crystal  symmetry  case  functional  remark  result  lab value
As1 Li2 S1 Se3 Tl1  Cm  -  DFT (PBEsol)  doubtful  static dielectric constant 15.1  -
Na1 P2 S6 Sc1  Fdd2  zirconium at the scandium position (Zr_Sc), site fraction 1/4  r²SCAN+D3(BJ)-ATM  -  net spin moment of the cell 1 μB; largest spin moment on one atom 0.496 μB  -
VW2  I4/mmm  (001) surface, 13.9 Å film  DFT (PBEsol)  -  density of states within about 0.2 eV of the Fermi level 1.083 states/eV per atom  -
Cd5ZnSe2Te4  P3m1  As substituting for Te (site 2 of 4), 1 in 16  HSE06 hybrid DFT  -  theoretical gap between filled and empty levels 0.000 eV  -
Mo1 Se6 V2  P-1  -  SOGGA  -  density of states within about 0.4 eV of the Fermi level 0.462 states/eV per atom  -
Ba1 Sn3  P63/mmc  (0001)-oriented surface, 8.1 Å thin film  r2SCAN meta-GGA  -  work function 3.63 eV  -
Co3 Nb1 Ti2  Imma  (001)-oriented surface, 17.6 Å thin film  DFT-LDA  doubtful: it includes the strain energy of another functional's geometry  surface energy 2.89 J/m2  -
ordered Mg0.75Zn0.25Pt  C2/m  mercury at the zinc position (Hg_Zn), site fraction 1/4  r²SCAN+SOC  -  substitution energy 1.17 eV  -
C3 Hf1 Mo1 Ta2  R3m  -  HSE06 hybrid DFT  -  theoretical band gap 0.00 eV  -
ordered In0.5Ga0.25Al0.25N  P-42m  neutral missing gallium atom (v_Ga), 32-site supercell  r2SCAN meta-GGA  -  net spin moment of the cell 3 μB; largest spin moment on one atom 0.523 μB  -
Ni5 Pt4  C2/m  (110)-oriented surface, 13.3 Å thin film  r2SCAN meta-GGA  -  density of states within about 0.2 eV of the Fermi level 0.910 states/eV per atom; spin polarisation near the Fermi level -65.00 %; largest spin moment on one atom 1.096 μB  -
Ag3 S3 Te1  P21/m  (001)-oriented surface, 8.1 Å thin film  r2SCAN meta-GGA  -  mean distance to the nearest neighbour 2.447 Å; distance between the film's outermost nuclei 6.819 Å; shortest distance between two atoms 2.387 Å  -
BiSeBr  P63mc  -  r²SCAN+D3(BJ)  -  volume 31.7 Å³/atom  -
BaSO4  Pnma  -  DD-r²SCANH  -  theoretical widest gap near the Fermi level 10.37 eV; theoretical gap between filled and empty levels 10.37 eV  -
Mo1 Ti1 V2  Fm-3m  (110)-oriented surface, 4.3 Å thin film  r²SCAN+SOC  -  work function 4.31 eV  -
Fe1 Sb5 Zr10  C2  titanium at the zirconium position (Ti_Zr) (6-fold site), site fraction 1/20  DFT (PBEsol)  -  substitution energy 0.03 eV  -
RbTlS  C2/m  -  DFT (PBEsol)  -  lattice constant a 12.47 Å; lattice constant b 4.490 Å; lattice constant c 7.719 Å; density 5.184 g/cm³; mean distance to the nearest neighbour 2.960 Å; β of the conventional cell 107.4 °  -
B4 Rh4 Th1  P42/nmc  gadolinium at the thorium position (Gd_Th), site fraction 1/4  DFT (PBEsol)  -  density of states within about 0.4 eV of the Fermi level 0.423 states/eV per atom; spin polarisation near the Fermi level -0.66 %; net spin moment of the cell 7.031 μB; largest spin moment on one atom 6.931 μB  -
K3Au3As2  R-3m  Pb substituting for Au, 1 in 12  DD-r²SCANH  -  theoretical gap between filled and empty levels 0.000 eV  -
In1 K2 O4 Tl1  P2/m  zinc at the indium position (Zn_In), site fraction 1/4  DFT (PBEsol)  -  theoretical widest gap near the Fermi level 1.278 eV; theoretical gap between filled and empty levels 0.000 eV  -
Al1 Ge1 Ta4  I422  (100)-oriented surface, 12.5 Å thin film  DFT (PBEsol)  -  work function 3.93 eV  -
Au5 In1 Mn1  P4/mmm  gallium at the indium position (Ga_In), site fraction 1/4  r2SCAN meta-GGA  -  lattice constant a 4.043 Å; lattice constant c 8.062 Å; mean distance from the doped site to its 8 nearest neighbours 2.756 Å; change in volume per atom -1.340 %  -
Br2 Co1 O3 Sb2  -  lead at the antimony position (Pb_Sb) in a sheet, with 12.5% lead  r²SCAN+rVV10  not the ground state  net spin moment of the cell 13 μB; largest spin moment on one atom 2.642 μB  -
Pt1 Rh2 Ru1  I-4m2  neutral platinum-on-rhodium antisite defect (Pt_Rh) (site 1 of 2), 32-site supercell  r2SCAN meta-GGA  -  mean outward shift of the defect site's first shell of neighbours 0.017 Å; largest shift of a host atom 0.019 Å  -
high-temperature La2WO6  -  -  DFT (PBEsol)  -  volume 14.8 Å³/atom  volume 15.04 Å³/atom (298 K, diffraction)
Cs3 F1 O4 S1  P-43m  selenium at the fluorine position (Se_F), site fraction 1/4  DFT (PBEsol)  -  net spin moment of the cell 1 μB  -
Au5Al  P-62m  (10-10) surface, 12.9 Å film  HSE06 hybrid DFT  -  theoretical band gap 0.00 eV  -
MgCd3O4  Pmmm  -  HSE06 hybrid DFT  doubtful: it includes the strain energy of another functional's geometry  formation energy -1.43 eV/atom  -
ordered Mg0.5Zn0.5Sc  P4/mmm  -  DFT-LDA  -  density of states within about 0.4 eV of the Fermi level 0.973 states/eV per atom  -
ordered TiTaGe1.5Si2.5  C2  neutral missing titanium atom (v_Ti) (next to 4 Ge, 6 Si and 4 Ta), 24-site supercell  DFT (PBEsol)  -  density of states within about 0.4 eV of the Fermi level 0.315 states/eV per atom  -
Hf1 Se2  R-3m  -  SCAN+rVV10  -  volume 25.7 Å³/atom  -
Cd5SSe4  I-4  (100) surface, 14.3 Å film  DFT (PBEsol)  -  theoretical band gap 0.65 eV  -